Calculations on Au substituting for Ge in post-perovskite MgGeO3 (Cmcm) (1 in 6) with M05 yield a calculated widest gap near the Fermi level of 2.458 eV, a calculated gap between filled and empty levels of 2.458 eV, a net spin moment of the cell of 1 μB and a largest spin moment on one atom of 0.455 μB. In the lab, undoped MgGeO3 (Pbca) shows an optical gap of 5.68 eV (polycrystal, 295 K, diffuse reflectance).
Calculations on tetragonal TaRh (No. 123) with r2SCAN meta-GGA yield a calculated band gap of 0.00 eV. As measured, TaRh (phase not stated) has a band gap of 0 eV (a metal, no gap).
With v2-sregTM, we obtain for monoclinic TiSnPt2Se8 (No. 12) a density of states within about 0.4 eV of the Fermi level of 0.244 states/eV per atom.
With r2SCAN meta-GGA, we obtain for the (010) surface of monoclinic YHOSe (No. 11) (11.8 Å thick layer) a calculated smallest direct gap of 2.929 eV.
With r2SCAN+SOC, we obtain for Ti5Ge (Cmmm) a formation energy of -0.28 eV/atom.
With HSE12s, we obtain for a (100)-oriented slab of AgIn (about 13 Å thick, orientation given in the ordered crystal's axes, with bismuth in place of the outermost indium) a density of states within about 0.2 eV of the Fermi level of 0.283 states/eV per atom.
Calculations on rhombohedral CoCu5Al (No. 160) with MACE-MPA-0 (machine-learned potential) yield an elastic constant C44 of 47.70 GPa, a Poisson's ratio (Hill average) of 0.325, a longitudinal speed of sound in a polycrystal of 5.105 km/s, a transverse speed of sound in a polycrystal of 2.597 km/s and an elastic Debye temperature of 375.7 K.
Calculations on a (100)-oriented slab of Mg2Ru2Sn (about 10 Å thick, orientation given in the ordered crystal's axes, with cadmium in place of the outermost magnesium) with HSE06 hybrid DFT yield a spin polarisation near the Fermi level of -15.15 % and a largest spin moment on one atom of 0.817 μB.